Simulation summary

* spinel MgRh$_2$O$_4$ (#227): DFT-r2SCAN V/N 11.2 Å3/atom [observed: volume 11.08 Å³/atom (diffraction)]
* Mg3SeTe2 (Imm2), +3% uniaxial strain along [100]: DFT-PBEsol V/N 31.0 Å3/atom
* orthorhombic PbSiO$_4$ (#65): SevenNet-0+D3(BJ) (machine-learned potential) V/N 10.8 Å3/atom
* cubic Pb$_2$Nb$_2$O$_7$ (#227): DFT-PBE V/N 14.3 Å3/atom
* hexagonal Ag$_4$CuAl$_5$ (#187): DFT (LDA) V/N 15.3 Å3/atom
* hexagonal Ni$_4$AlAs$_3$ (#187), -1.5% [0001] uniaxial strain: PET-MAD-S 1.6 (machine-learned potential) V/N 13.8 Å3/atom
* GaAl (R-3m), -3% biaxial strain in the (0001) plane: PBE+D4 (remark: doubtful: the k-mesh, or the interpolation on it, may be too coarse) V/N 16.4 Å3/atom
* CSi3 (Fmm2): DFT-PBEsol V/N 15.2 Å3/atom
* Sm2Co15Zn2 (R-3m): DFT-PBE V/N 13.1 Å3/atom
* orthorhombic Fe$_2$Co$_3$Ni$_3$ (#47): DFT-PBEsol V/N 10.6 Å3/atom
* pyrochlore La$_2$Ti$_2$O$_7$, +1.5% [110] uniaxial strain: DFT (LDA) V/N 12.5 Å3/atom [observed: unstrained La2Ti2O7 (P21): volume 12.65 Å³/atom (diffraction)]
* hexagonal InN (#194): DFT-PBEsol V/N 12.9 Å3/atom [observed: InN (P63mc): volume 15.39 Å³/atom (diffraction)]
* hexagonal TiMo$_2$ReTe$_8$ (#187), external pressure of 4 GPa: rev-vdW-DF2 V/N 23.9 Å3/atom
* LiAlH4 (P-43m), +1.5% biaxial strain in the (110) plane: DFT-PBE V/N 11.4 Å3/atom [observed: unstrained LiAlH4 (P21/c): volume 11.47 Å³/atom (diffraction)]
* tetragonal Mn$_2$PtNi$_5$ (#123): PET-OMat-S (machine-learned potential) V/N 11.9 Å3/atom
* RhPt2Pd2Au3 (P2/m), -1% biaxial strain in the (001) plane: PET-OMat-S (machine-learned potential) V/N 16.0 Å3/atom